Calculated properties

Experimentally, SrBiS2F (P4/nmm) has an optical gap of 1.07 eV (at an unstated temperature, by optical absorption, on a powder). At the rev-vdW-DF2 level, a free-standing 2D crystal of SrBiS₂F (P4/nmm) (number of layers: 2) (remark: doubtful: the k-points may have missed a band edge, or a crossing of bands) shows a theoretical band gap of 0.7 eV.